Within hybrid DFT (HSE06), BT2 [C2, no. 5] (remark: without LO-TO splitting) is found to have a highest zone-center phonon of 915 cm⁻¹. Experimentally, it has a highest zone-centre phonon of 881.5 cm⁻¹ (confocal Raman).